Compound; Space group; Case; Theory; Remark; Result; lab value
NbVMo2; #225; neutral vanadium on the Nb site, 32-atom supercell; HISS; -; density of states within about 0.4 eV of the Fermi energy 0.618 states/eV per atom; -
MgGa5; #155; Ca-for-Mg substitution, 25% Ca doping; HSE12s; doubtful; density of states within about 0.4 eV of the Fermi energy 0.330 states/eV per atom; -
V3Al2C; #213; Cd-for-Al substitution, substituted fraction x = 1/8; MS-PBEl; -; density of states within about 0.4 eV of the Fermi energy 0.489 states/eV per atom; -
V5S8; C2/m; Bi substituting for V (site 1 of 3), 1 in 10; DFT (PBEsol); doubtful: the moment doesn't fit the electron count, so bands are partly filled on this k-mesh; "density of states within about 0.4 eV of the Fermi energy 0.642 states/eV per atom; spin polarization ratio near the Fermi energy 14.24 %; total spin magnetic moment of the cell 2.405 μB; maximum spin magnetic moment on a single atom 1.602 μB"; -
Fe5Ga3; #65; neutral missing Fe atom (site 1 of 3), 32-atom supercell; r2SCAN+rVV10; -; "density of states within about 0.4 eV of the Fermi energy 0.496 states/eV per atom; spin polarization ratio near the Fermi energy -34.14 %; total spin magnetic moment of the cell 49.1 μB; maximum spin magnetic moment on a single atom 2.812 μB"; -
hcp silver; #194; substitutional Sn, substituted fraction x = 1/36; r2SCAN-L; doubtful; density of states within about 0.4 eV of the Fermi energy 0.264 states/eV per atom; -
Co2Al5; #194; -; hybrid DFT (HSE06); -; density of states within about 0.4 eV of the Fermi energy 0.144 states/eV per atom; -
Nb6WAl; #200; neutral Nb on the W site, 32-atom supercell; DFT (r2SCAN); -; density of states within about 0.4 eV of the Fermi energy 0.817 states/eV per atom; -
Ru4RhAl5; P4/mmm; Au substituting for Ru (site 1 of 2), 1 in 16; DFT (r2SCAN); -; density of states within about 0.4 eV of the Fermi energy 0.531 states/eV per atom; -
WV2O6; #136; -; SOGGA; -; "density of states within about 0.4 eV of the Fermi energy 0.514 states/eV per atom; spin polarization ratio near the Fermi energy 77.29 %; maximum spin magnetic moment on a single atom 1.691 μB"; ordered moment = 0.9 μB (for V, neutron powder diffraction)
Ti2VSn2S10; C2/m; -; rVV10; -; "density of states within about 0.4 eV of the Fermi energy 0.317 states/eV per atom; spin polarization ratio near the Fermi energy 52.12 %; maximum spin magnetic moment on a single atom 0.952 μB"; -
Zr2Ti2VN5; #107; neutral vanadium on the Zr site (site 1 of 2), 50-atom supercell; DFT (r2SCAN); -; "density of states within about 0.4 eV of the Fermi energy 0.444 states/eV per atom; spin polarization ratio near the Fermi energy 15.41 %; total spin magnetic moment of the cell 10.78 μB; maximum spin magnetic moment on a single atom 1.700 μB"; -
Co2AlSi2; #164; Pd-for-Al substitution, substituted fraction x = 1/6; r2SCAN+rVV10; -; density of states within about 0.4 eV of the Fermi energy 0.426 states/eV per atom; -
Mg2Cu3Ge; #194; Ni-for-Cu substitution, substituted fraction x = 1/18; DFT (PBEsol); -; density of states within about 0.4 eV of the Fermi energy 0.231 states/eV per atom; -
Mn3Fe3Ge2; #187; neutral Mn on the Fe site, 24-atom supercell; hybrid DFT (HSE06); -; "density of states within about 0.4 eV of the Fermi energy 0.334 states/eV per atom; spin polarization ratio near the Fermi energy -19.45 %; total spin magnetic moment of the cell 60.42 μB; maximum spin magnetic moment on a single atom 3.892 μB"; -
La3Cu; Imm2; neutral Cu vacancy, 36-atom cell; DFT (PBEsol); -; density of states within about 0.4 eV of the Fermi energy 1.241 states/eV per atom; -
SrCa2Pt8Pd; #12; neutral missing Pt atom (7-fold site), 36-atom supercell; DFT (PBEsol); -; density of states within about 0.4 eV of the Fermi energy 0.606 states/eV per atom; -
CuGa4AlO8; #216; neutral missing Ga atom, 28-atom supercell; DFT (PBEsol); doubtful: a missing or small moment may come from starting with too little spin, or none; density of states within about 0.4 eV of the Fermi energy 0.440 states/eV per atom; -
CoB (cobalt monoboride); #63; -; HSEsol; -; density of states within about 0.4 eV of the Fermi energy 0.189 states/eV per atom; -
L12 TiPd3; -; Na-for-Ti substitution, 25% Na doping; DFT (PBEsol); doubtful: the average over energy may be far from the value at the Fermi level itself, and can even change the other way; density of states within about 0.4 eV of the Fermi energy 0.662 states/eV per atom; -
Sr2Ag4SbAs3; #115; neutral missing As atom (8-fold site), 30-atom supercell; DFT (PBEsol); -; density of states within about 0.4 eV of the Fermi energy 0.239 states/eV per atom; -
Cr2WMoC4; #25; Ni-for-Cr substitution (site 2 of 2), substituted fraction x = 1/8; BEEF-vdW; -; density of states within about 0.4 eV of the Fermi energy 0.373 states/eV per atom; -
Ti5Si; #65; -; AM05; -; density of states within about 0.4 eV of the Fermi energy 1.317 states/eV per atom; -
La2Te5; #63; neutral missing Te atom (site 2 of 5), 28-atom supercell; rMS-RPBEl; -; density of states within about 0.4 eV of the Fermi energy 0.291 states/eV per atom; -
MgScPt4Si2; #38; -; DFT (r2SCAN); -; density of states within about 0.4 eV of the Fermi energy 0.284 states/eV per atom; -
VMo; Pmmn; Ta substituting for V (next to 8 Mo and 6 V), 25% Ta; DFT (LDA); -; density of states within about 0.4 eV of the Fermi energy 0.797 states/eV per atom; -
Heusler Co2MnGa; #225; Au-for-Mn substitution, substituted fraction x = 1/8; DFT (PBEsol); -; "density of states within about 0.4 eV of the Fermi energy 0.697 states/eV per atom; spin polarization ratio near the Fermi energy 36.80 %; maximum spin magnetic moment on a single atom 2.749 μB"; -
SrIrSi; P4/nmm; neutral H interstitial, 24-atom cell; hybrid DFT (HSE06); -; density of states within about 0.4 eV of the Fermi energy 0.360 states/eV per atom; -
C15 YbFe2; Fd-3m; -; DFT (r2SCAN); -; "density of states within about 0.4 eV of the Fermi energy 2.382 states/eV per atom; spin polarization ratio near the Fermi energy -82.65 %; maximum spin magnetic moment on a single atom 2.618 μB"; -
Ta3Cr8Ga; #156; Fe-for-Cr substitution (site 2 of 4), substituted fraction x = 1/24; DFT (PBEsol); -; density of states within about 0.4 eV of the Fermi energy 0.832 states/eV per atom; -
MgLa2Pd3As4; #21; Cu-for-Pd substitution (4-fold site), substituted fraction x = 1/9; DFT (PBEsol); -; density of states within about 0.4 eV of the Fermi energy 0.311 states/eV per atom; -
MgZr4InC2; #187; neutral missing In atom, 32-atom supercell; DFT (LDA); -; density of states within about 0.4 eV of the Fermi energy 0.618 states/eV per atom; -